Simulation summary

Ti3Cu2AgS8 in R-3m by N12 -> atomic volume 17.6 Å^3/atom
TiTaMnIr in F-43m by PBEsol -> atomic volume 14.4 Å^3/atom
SnGeTa2O6 in C2 by MACE-MPA-0 (machine-learned potential) -> atomic volume 17.1 Å^3/atom
NaAlSe2 in C2/c by PBEsol -> atomic volume 24.0 Å^3/atom
HgAl2Se2 in C2/m by PET-MAD-S 1.6 (machine-learned potential) -> atomic volume 28.0 Å^3/atom
UCu2Si2 in I4/mmm by PBEsol -> atomic volume 15.1 Å^3/atom; vs lab value: volume 15.75 Å³/atom (diffraction)
AsSBr in P21/m by HSE06+D3 -> atomic volume 26.2 Å^3/atom
Sr2Mg2SiSn in P21/m by r²SCAN -> atomic volume 28.1 Å^3/atom
RbSbF3Br in P-1 by PBEsol -> atomic volume 22.2 Å^3/atom; vs lab value: volume 22.29 Å³/atom (diffraction)
V6Mo2Mn in C2/m by r²SCAN+rVV10 -> atomic volume 13.3 Å^3/atom
Fe2Co4Ni3Pd in P1 by EAM (force field) -> atomic volume 11.6 Å^3/atom
Au5Cu4Ge in P4/mmm by PET-OMat-S (machine-learned potential) -> atomic volume 15.6 Å^3/atom
CaAg2S2 in P-3m1 by LDA -> atomic volume 19.3 Å^3/atom
Zr2NbCo4Ge4 in Imm2 by SevenNet-0 (machine-learned potential) -> atomic volume 14.9 Å^3/atom
TiNbIr2Co2 in Amm2 by PBEsol -> atomic volume 13.2 Å^3/atom
CdSn2As2 in R-3m by r²SCAN -> atomic volume 24.7 Å^3/atom